First-principles data

## As1 Cu4 K1 S4 in P2<sub>1</sub>
DFT-PBE results
mean atomic volume: 20.0 Å^3/atom
observed: volume = 19.65 Å³/atom (293 K, diffraction)

## KAg2SbS3 in P-1, on the r2SCAN structure
DD-RSH-CAM with spin-orbit coupling results
calculated electronic band gap: 3.13 eV

## I3 K1 O13 V2 in Ima2
SCAN results
calculated electronic band gap: 1.78 eV

## diamond cubic Si in Fd-3m
revPBE+D3 results
remark: D3 may have made this false
mean atomic volume: 19.6 Å^3/atom
observed: volume = 20.02 Å³/atom (300 K, diffraction)

## In1 Li1 in Fd-3m
DFT-r2SCAN results
B<sub>0</sub>: 40 GPa
observed: bulk modulus = 39 GPa (NaTl type)

## andradite (Ca<sub>3</sub>Fe<sub>2</sub>Si<sub>3</sub>O<sub>12</sub>)
PBE0 results
calculated direct band gap: 4.77 eV

## Lu2O3 in Ia-3
r2SCAN+D3 results
formation energy: -3.90 eV/atom
observed: formation enthalpy = -452.8 kcal/mol (298 K, combustion calorimetry)

## YNi2B2C in I4/mmm
r2SCAN0 results
magnetic moment per atom: 0.00 Bohr magnetons per atom

## Fe1 Ge3 K2 Se8 in P2<sub>1</sub>
DFT-HSE06 results
lattice constant a: 7.542 Å
unit-cell edge length b: 13.039 Å
cell parameter along the c axis: 17.831 Å
crystallographic angle β: 97.71 °

## Rh2FeSn in I4/mmm
vdW-DF2 results
magnetic moment per atom: 0.98 Bohr magnetons per atom
observed: saturation moment per atom = 0.925 μB (tetragonally distorted Heusler, 4.2 K)

## La3LuSe6 in Pnnm
rev-vdW-DF2 results
formation energy: -2.04 eV/atom

## skutterudite CeRu₄P₁₂
B3LYP results
formation energy: -0.71 eV/atom

## tetragonal TbPO<sub>4</sub>
RPBE results
shear modulus (isotropic average): 54.1 GPa
Young's modulus of a randomly oriented polycrystal: 141 GPa
polycrystalline Poisson's ratio ν: 0.299
elastic stiffness coefficient c<sub>11</sub>: 203 GPa
elastic stiffness coefficient c<sub>12</sub>: 22.7 GPa
elastic stiffness coefficient c<sub>13</sub>: 83.6 GPa

## cubic Dy<sub>2</sub>O<sub>3</sub>
vdW-DF2 results
formation energy: -3.92 eV/atom
observed: formation enthalpy = -1863.1 kJ/mol (298 K)

## ilmenite CoTiO<sub>3</sub>, lattice parameters and atomic positions from r2SCAN+U
r2SCAN+U with independent particles and G0W0's gap, where absorption reaches 1 per μm results
calculated optical gap: 2.58 eV
observed: band gap = 2.25 eV

## Bi4 Cs1 Te6 in C2/m
rev-vdW-DF2 results
mean atomic volume: 37.2 Å^3/atom
observed: volume = 36.49 Å³/atom (293 K, diffraction)

## tetragonal LiYF<sub>4</sub>
vdW-DF2 results
longitudinal sound speed c<sub>l</sub>: 5.73 km/s
transverse sound velocity: 2.99 km/s
Debye temperature θ<sub>D</sub>: 425 K

## orthorhombic Ag<sub>8</sub>SiS<sub>6</sub>
HSE06+D3 results
mean atomic volume: 18.8 Å^3/atom
observed: volume = 19.59 Å³/atom (diffraction)

## foordite SnNb<sub>2</sub>O<sub>6</sub>
HSEsol results
formation energy: -2.50 eV/atom

## L21 Pd<sub>2</sub>TiIn
DFT-HSE06 results
magnetic moment per atom: 0.18 Bohr magnetons per atom

## B1 LiH
optB88-vdW results
elastic stiffness coefficient c<sub>33</sub>: 79.5 GPa
elastic stiffness coefficient c<sub>44</sub>: 51.0 GPa
elastic stiffness coefficient c<sub>66</sub>: 51.0 GPa
observed: C44 = 45.9 GPa (single crystal, 298 K, 7Li isotope, adiabatic)

## monoclinic InNbO<sub>4</sub>
PBE+D3 results
mean atomic volume: 12.2 Å^3/atom
observed: volume = 11.96 Å³/atom (diffraction)

## monoclinic NiWO<sub>4</sub>
rVV10 results
formation energy: -1.89 eV/atom
observed: formation enthalpy = -1130 kJ/mol (298 K, Kubaschewski's thermochemical tables)

## claudetite (As2O3) in P21/c
DFT-r2SCAN results
formation energy: -1.26 eV/atom
observed: formation enthalpy = -664 kJ/mol, or -1.38 eV/atom (monoclinic, 298.15 K)